crystal, space group, case, expt., theory, remark, result
Ca2CdI6, "P-31m, No. 162", "2D sheet, 1 ML", -, HSE06+D3, -, mean distance to the nearest neighbour 3.053 Å; height between the outermost atoms 3.504 Å; lattice constant a 7.682 Å
Cu6Zn5Ge, "P2/m, No. 10", "neutral nitrogen interstitial (N_i), supercell of 24 atoms", -, DFT-HSE06, -, density of states within about 0.4 eV of the Fermi level 0.190 states/eV per atom
Al2NP, "R3m, No. 160", "(11-20) slab, 3.5 Å thin film", -, LAK, -, electron affinity 2.92 eV
Li2CrF6, "P4_2/mnm, No. 136", "palladium substituting for lithium (PdLi), 1 of 8 replaced", -, LDA+U, doubtful, calculated widest gap near the Fermi level 1.441 eV
YPd2Sn, "P6_3/mmc, No. 194", -, -, mBEEF, -, density of states within about 0.2 eV of the Fermi level 0.456 states/eV per atom
Co3CuO, Pm-3m, -, -, DFT-r2SCAN, -, density of states within about 0.4 eV of the Fermi level 0.981 states/eV per atom; spin polarisation near the Fermi level -78.26 %; largest spin moment on one atom 1.475 μB
V7Si, I4/mmm, "(100) surface, 8.4 Å film", -, DFT-r2SCAN, -, calculated band gap 0.00 eV
Ti5Sn3, "P6_3/mcm, No. 193", "bismuth substituting for tin (BiSn), 1 of 12 replaced", -, DFT (LDA), doubtful: it includes the strain energy of another functional's geometry, substitution energy 0.61 eV
Si5C3, P3m1, "(11-20) surface, 7.9 Å film", -, HSE03, -, calculated band gap 0.00 eV
Zr3TiTe8, R-3m, -, -, r2SCAN+D3(BJ), -, energy of formation -0.98 eV per atom
ordered Sn0.25Ge0.75, "P3m1, No. 156", -, -, r2SCAN+rVV10, -, density of states within about 0.4 eV of the Fermi level 0.163 states/eV per atom
Al3B5N5P3, "Cm, No. 8", -, -, r2SCAN+D3(BJ)-ATM, -, mean electron mass 0.89 electron masses
BaZn2AlSn, "I4mm, No. 107", -, -, r2SCAN+D3(BJ)+SOC, -, calculated band gap 0.00 eV
Y6PtTe3S2, "C2/m, No. 12", -, -, DFT-PBEsol, -, density of states within about 0.4 eV of the Fermi level 0.478 states/eV per atom
Ta3Cr8Ga, P3m1, "neutral Cr vacancy (site 1 of 4), 36-atom cell, from the pure elements", -, DFT-HSE06, doubtful: it includes the strain energy of another functional's geometry, defect formation energy 2.20 eV
ordered Hg0.5Zn0.5Se0.75Te0.25, "P-4m2, No. 115", "neutral fluorine interstitial (F_i), supercell of 32 atoms", -, DFT-PBEsol, doubtful, net spin moment of the cell 0.142 μB; largest spin moment on one atom 0.064 μB
1T-TiS2, -, "antimony substituting for sulfur (SbS), 1 of 18 replaced", -, GFN1-xTB (tight binding), doubtful: it relaxed to a cell whose proportions differ from the given one's by over 8%, calculated gap between filled and empty levels 0.000 eV
ordered Ge0.25Si0.75, "I-42d, No. 122", "(110) slab, 7.8 Å thick hydrogen-passivated film", -, LAK, -, electron affinity 3.10 eV
Au2AgZn, "P4/mmm, No. 123", "(110) slab, 10.4 Å thin film", -, WC, doubtful, work function 4.56 eV
NbCoAl, "Amm2, No. 38", "neutral aluminum-on-cobalt antisite defect (AlCo) (site 2 of 3), 36-site supercell, all Δμ = 0 relative to the elemental phases", -, DFT-PBEsol, -, defect formation energy 0.43 eV
Cs2MgI4, I4/mmm, "(100) surface, 11.6 Å film", -, HSE03, doubtful: it includes the strain energy of another functional's geometry, surface energy 0.09 J/m²
Hf2Mn3Fe, "R-3m, No. 166", "neutral hafnium-on-iron antisite defect (HfFe), supercell of 24 atoms", -, DFT-r2SCAN, -, spin polarisation near the Fermi level 16.59 %; net spin moment of the cell 19.36 μB; largest spin moment on one atom 2.113 μB
SrZrPI, R3m, "(11-20) surface, 6.0 Å film", -, DFT-HSE06, -, calculated band gap 0.00 eV
MgZrRhIn, F-43m, "(110) surface, 9.3 Å film", -, DFT-r2SCAN, -, mean distance to the nearest neighbour 2.658 Å; distance between the film's outermost nuclei 9.025 Å; shortest distance between two atoms 2.542 Å
paramontroseite VO2, -, -, "a = 9.446 Å (quoted from Muller and Joubert, on the paper's own axes)", DFT-r2SCAN, -, lattice constant a 9.288 Å; lattice constant b 2.835 Å; lattice constant c 4.808 Å
Ca3Ag2Zn, "P4/mmm, No. 123", "(101) slab, 3.4 Å thin film", -, DFT-PBEsol, doubtful, density of states within about 0.2 eV of the Fermi level 0.921 states/eV per atom
thortveitite (Sc2Si2O7), C2/m, "Pd substituting for Sc, 16.7% Pd", -, DFT-PBEsol, -, net spin moment of the cell 1 μB; largest spin moment on one atom 0.573 μB
BaMgH4, "Cmcm, No. 63", -, -, MS-B86bl, doubtful: it includes the strain energy of another functional's geometry, energy of formation -0.40 eV per atom
Ti3Ta2NbRu6, "P4mm, No. 99", -, -, AM05, -, density of states within about 0.4 eV of the Fermi level 1.077 states/eV per atom
Mg4Pd3Au, R-3m, "(11-20) surface, 11.2 Å film", -, DFT (LDA), doubtful: it includes the strain energy of another functional's geometry, surface energy 1.40 J/m²
ordered In0.75Al0.25P0.25Sb0.75, "Pmm2, No. 25", "neutral native phosphorus interstitial (P_i), supercell of 32 atoms", -, r2SCAN+rVV10, -, net spin moment of the cell 1 μB; largest spin moment on one atom 0.216 μB
Rh3Pt, Pm-3m, "neutral Pt vacancy, 32-atom cell", -, DFT-HSE06, -, density of states within about 0.4 eV of the Fermi level 1.024 states/eV per atom